MACE-MPA-0 (machine-learned potential) predicts that Ga2ZnAuLa in No. 119 has a lowest Γ-point phonon frequency excluding acoustic modes (imaginary reported as negative) of 12.57 cm^-1.

HSE06 hybrid DFT gives Mo6As5P in P-62m a lowest Γ-point phonon frequency excluding acoustic modes (imaginary reported as negative) of 148.3 cm^-1.

MACE-MPA-0 (machine-learned potential) gives Pt2Ta5Zr in No. 115 a lowest Γ-point phonon frequency excluding acoustic modes (imaginary reported as negative) of 68.44 cm^-1.

rVV10 gives TaF4 in No. 139 (-3% biaxial strain in the (001) plane, other dimensions held) a lowest Γ-point phonon frequency excluding acoustic modes (imaginary reported as negative) of 123.6 cm^-1.

HSE06 hybrid DFT predicts that ordered PbGe0.5Sn0.5 in No. 156 has a lowest Γ-point phonon frequency excluding acoustic modes (imaginary reported as negative) of 21.76 cm^-1.

r2SCAN meta-GGA gives alpha-Ga2O3 in R-3c (+1.5% uniaxial strain along [1-100]) a lowest Γ-point phonon frequency excluding acoustic modes (imaginary reported as negative) of 155.2 cm^-1, an orientationally averaged electronic relative permittivity ε_r,∞ of 4.028 and an orientationally averaged refractive index in the long-wavelength limit of 2.007. When Ga2O3 (R-3c) is measured, the refractive index is 2.01 (film, 269 nm, at 633 nm, spectroscopic ellipsometry). When unstrained Ga2O3 (α, corundum, R-3c) is measured, the electronic permittivity is 3.69.

r²SCAN+D3(BJ) predicts that AuI in Cmme has a lowest Γ-point phonon frequency excluding acoustic modes (imaginary reported as negative) of 30.00 cm^-1.

r2SCAN meta-GGA gives Ga4InP3As2 in No. 160 (+0.5% uniaxial strain along [11-20]) a lowest Γ-point phonon frequency excluding acoustic modes (imaginary reported as negative) of 45.06 cm^-1.

DFT-LDA predicts that Zn2CdHgS3Se in Amm2 has a lowest Γ-point phonon frequency excluding acoustic modes (imaginary reported as negative) of 28.33 cm^-1.

HSE06 hybrid DFT predicts that D022 VAl3 in I4/mmm (+1% biaxial strain in the (110) plane, other dimensions held) has a lowest Γ-point phonon frequency excluding acoustic modes (imaginary reported as negative) of 219.5 cm^-1.

DFT (PBEsol) predicts that MgSO4 in No. 31 has a lowest Γ-point phonon frequency excluding acoustic modes (imaginary reported as negative) of 159.2 cm^-1, an isotropic average of the lattice thermal conductivity tensor at 300 K of 5.218 W m⁻¹ K⁻¹ and a directionally averaged lattice thermal conductivity at 300 K without isotope scattering of 5.252 W m⁻¹ K⁻¹.

DFT (PBEsol) gives LiAuNb in No. 67 (at 9 GPa) a lowest Γ-point phonon frequency excluding acoustic modes (imaginary reported as negative) of 52.19 cm^-1.

r2SCAN meta-GGA predicts that Pt4Cu in No. 87 (-1.6% biaxial strain in the (001) plane) has a lowest Γ-point phonon frequency excluding acoustic modes (imaginary reported as negative) of 103.4 cm^-1.

PET-OMat-S (machine-learned potential) predicts that SnCo2Mn in No. 225 (+1.12% shear strain between [110] and [001]) has a lowest Γ-point phonon frequency excluding acoustic modes (imaginary reported as negative) of 200.8 cm^-1.

BEEF-vdW gives InGa5Bi6 in P3m1 (-3% biaxial strain in the (0001) plane) a lowest Γ-point phonon frequency excluding acoustic modes (imaginary reported as negative) of 25.10 cm^-1.

DFT (PBEsol) predicts that Tl2NaRbBrCl3 in No. 6 has a lowest Γ-point phonon frequency excluding acoustic modes (imaginary reported as negative) of 26.09 cm^-1, an orientationally averaged electronic relative permittivity ε_r,∞ of 3.390 and an orientationally averaged refractive index in the long-wavelength limit of 1.841.

DFT (PBEsol) predicts that InCu3Ba in No. 107 has a lowest Γ-point phonon frequency excluding acoustic modes (imaginary reported as negative) of -35.41 cm^-1.

PET-OMat-S (machine-learned potential) predicts that half-Heusler TiPtGe in F-43m (-1% uniaxial strain along [001]) has a lowest Γ-point phonon frequency excluding acoustic modes (imaginary reported as negative) of 189.8 cm^-1.

PET-OMat-S (machine-learned potential) gives NiIr4 in No. 166 (-3% biaxial strain in the (0001) plane) a lowest Γ-point phonon frequency excluding acoustic modes (imaginary reported as negative) of 65.26 cm^-1.

PET-OMAD-S (machine-learned potential) predicts that Al7P4Sb3 in No. 160 has a lowest Γ-point phonon frequency excluding acoustic modes (imaginary reported as negative) of 33.96 cm^-1.

r²SCAN+D3(BJ) gives ordered Si0.5Ge0.5Cl2 in No. 31 a lowest Γ-point phonon frequency excluding acoustic modes (imaginary reported as negative) of 14.35 cm^-1.

r2SCAN meta-GGA predicts that IrLu2MgO6 in No. 148 (remark: doubtful: the run may have ended in a false, metastable or unconverged electronic or spin state) has a lowest Γ-point phonon frequency excluding acoustic modes (imaginary reported as negative) of -665.8 cm^-1.

MACE-MPA-0 (machine-learned potential) gives Zr3Co2In3 in P-62m a lowest Γ-point phonon frequency excluding acoustic modes (imaginary reported as negative) of 73.56 cm^-1.

HSE06+D3(BJ) gives ZrOHI in No. 166 (on the lattice of ThOHI) a lowest Γ-point phonon frequency excluding acoustic modes (imaginary reported as negative) of -110.9 cm^-1.

DFT (PBEsol) gives PtCd5 in Cmmm (on the lattice of PtAu5) a lowest Γ-point phonon frequency excluding acoustic modes (imaginary reported as negative) of 95.76 cm^-1.

PBEsol+U gives wurtzite ZnO in No. 186 (-1% biaxial strain in the (10-10) plane) a lowest Γ-point phonon frequency excluding acoustic modes (imaginary reported as negative) of 97.18 cm^-1.

SevenNet-l3i5 (machine-learned potential) predicts that Ga3ScO6 in No. 187 has a lowest Γ-point phonon frequency excluding acoustic modes (imaginary reported as negative) of 78.36 cm^-1.

DFT (PBEsol) gives Cu3Au-type Ir3Nb (+3% uniaxial strain along [111], other dimensions held) a lowest Γ-point phonon frequency excluding acoustic modes (imaginary reported as negative) of 116.3 cm^-1.

DFT (PBEsol) predicts that BaAgGa3 in I4mm (+2.4% biaxial strain in the (001) plane) has a lowest Γ-point phonon frequency excluding acoustic modes (imaginary reported as negative) of 60.45 cm^-1.

r2SCAN meta-GGA gives InLu2 in No. 194 a lowest Γ-point phonon frequency excluding acoustic modes (imaginary reported as negative) of 49.39 cm^-1.

SevenNet-l3i5 (machine-learned potential) predicts that Ni2PtIrSi2 in No. 99 has a lowest Γ-point phonon frequency excluding acoustic modes (imaginary reported as negative) of 53.38 cm^-1.

DFT (PBEsol) gives CdCu2SiSe4 in No. 121 a lowest Γ-point phonon frequency excluding acoustic modes (imaginary reported as negative) of 43.40 cm^-1, an isotropic average of the lattice thermal conductivity tensor at 300 K of 3.713 W m⁻¹ K⁻¹, a κ_L perpendicular to c at 300 K of 3.958 W m⁻¹ K⁻¹, a c-axis phonon thermal conductivity κ_ph at T = 300 K of 3.225 W m⁻¹ K⁻¹ and a directionally averaged lattice thermal conductivity at 300 K without isotope scattering of 3.752 W m⁻¹ K⁻¹.